DFT results

With r2SCAN+D4, we obtain for rhombohedral Mg₅ZnSe₆ (space group R3) a volume per atom of 25.4 A^3/atom.
With DFT-PBEsol, we obtain for tetragonal CsPbBr₂I (space group P4/mmm) (-0.8% uniaxial strain along [110]) (remark: doubtful: the k-mesh, or the interpolation on it, may be too coarse) an average electronic part of the relative permittivity of 4.556 and a n_avg (long-wavelength limit, mean over directions) of 2.134.
Calculations on theta-tantalum(III) nitride (+0.5% biaxial strain in the (0001) plane) with SevenNet-0 (machine-learned potential) yield a volume per atom of 11.0 A^3/atom. Experimentally, unstrained TaN (P-6m2) has a volume of 10.78 Å³/atom (diffraction).
With HSEsol, we obtain for monoclinic Cu₂InAlO₄ (space group C2/m) a calculated E_gap of 2.36 eV.
With DFT-PBE, we obtain for tetragonal Cs₂RbF₃ (space group I4/mmm) a conduction-band effective mass of 0.45 m0.
Calculations on a 2D slab of GeBi₂Te₄ (+0.8% biaxial strain in its plane) with HSE06@PBE (remark: doubtful) yield an IP of 5.47 eV.
With GFN1-xTB (tight binding), we obtain for 2H-WSSe an incompressibility of 60 GPa.
Calculations on tetragonal Li₂PbSbBi (space group P4mm) with MS2 yield a ΔHf of -0.09 eV per atom.
Calculations on hexagonal CuSn (space group P6₃/mmc) (on the lattice of AuSn) with LAK yield a D(E) averaged from about 0.2 eV below to about 0.2 eV above EF of 0.425 states/eV per atom and an average Fermi velocity of 10.08 10⁵ m/s.
With DFT-PBEsol, we obtain for pyrochlore Gd₂Mo₂O₇ (-0.5% uniaxial strain along [001]) a net magnetic moment μ of 1.64 μB per atom. When unstrained Gd2Mo2O7 (cubic pyrochlore, Fd-3m) is measured, the saturation moment per atom is 1.436 μB (powder, 2.5 K, magnetisation).
Calculations on hcp elemental rhodium (at 4.5 GPa) with AM05 yield a D(E) averaged from about 0.2 eV below to about 0.2 eV above EF of 1.552 states/eV per atom and an average Fermi velocity of 4.031 10⁵ m/s.
Calculations on α-elemental gadolinium with DFT-PBE yield a largest on-site spin moment of 7.009 μ_B. As measured, it has an ordered moment of 6.44 μB (single crystal, for Gd, local 4f moment by spin density integration, below saturation at unstated measurement temperature, excludes conduction electron polarization, polarized neutron diffraction).
With DFT-PBEsol, we obtain for tetragonal MgTe₃ (space group P4̄2₁m) (-1% biaxial strain in the (001) plane) a lowest zone-center optical phonon frequency (negative if imaginary) of 30.81 cm^-1.
Calculations on CuAu-ordered GaAlAs2 (space group P-4m2) with PBEsol+D3 yield a harmonic average of the effective mass of holes over crystal directions of 0.127 m0.
Calculations on trigonal GaAlBAs₃ (space group P3m1) with DFT-PBE yield a length of lattice vector a of 3.840 Å, a c lattice constant of 9.556 Å, a mass per unit volume of 4.522 g cm⁻³, a mean nearest-neighbour distance of 2.285 Å, a smallest first-neighbour distance of aluminum of 2.409 Å and a maximum first-shell bond length around aluminum of 2.459 Å.
With DFT-PBEsol, we obtain for KBr (space group Pm-3m) (remark: without LO-TO splitting) a highest optical phonon frequency at Γ of 90 cm^-1. In experiments on KBr (Fm-3m), the highest zone-centre phonon is 115 cm⁻¹ (film, far-infrared transmission).
Calculations on trigonal In₂SeS (space group P3m1) with PET-OMat-S+D3(BJ) (machine-learned potential) yield a ΔHf of -0.54 eV per atom.
Calculations on orthorhombic Ta₂Nb₂AsP₃ (space group Pmm2) (+2.4% uniaxial strain along [100]) with PET-OMat-S (machine-learned potential) yield a volume per atom of 16.6 A^3/atom.
With DFT-PBEsol, we obtain for monoclinic Ge₅SnN₈ (space group Pm) a volume per atom of 13.1 A^3/atom.
Calculations on monoclinic Lu₂Si₂O₇ (lutetium disilicate) (space group C2/m) (+2% biaxial strain in the (001) plane) with DFT-PBE yield a length of lattice vector a of 6.899 Å, a unit-cell parameter b of 9.047 Å, a c lattice constant of 4.670 Å, a mass per unit volume of 6.055 g cm⁻³, a mean nearest-neighbour distance of 1.750 Å and a smallest first-neighbour distance of silicon of 1.645 Å. In experiments on Lu2Si2O7 (C2/m), a = 6.762, b = 8.835, c = 4.711 Å (293 K, X-ray diffraction, on the paper's own axes). In experiments on unstrained Lu2Si2O7 (thortveitite type, monoclinic, C2/m), the density is 6.23 g/cm³.
Calculations on triclinic Li₂CuW₂O₈ (space group P1̄) with DFT-PBE yield a conduction-band effective mass of 1.19 m0.
With DFT (LDA), we obtain for cubic ZnTiPt₂ (space group Fm3̄m) a D(E) averaged from about 0.2 eV below to about 0.2 eV above EF of 0.681 states/eV per atom and an average Fermi velocity of 4.483 10⁵ m/s.
Calculations on orthorhombic Ta₂NbWAl₁₂ (space group Pmmm) with DFT-PBEsol (remark: without LO-TO splitting) yield a highest optical phonon frequency at Γ of 382 cm^-1.
With DFT-PBE, we obtain for rhombohedral TiVC (space group R3m) a ΔHf of -0.56 eV per atom.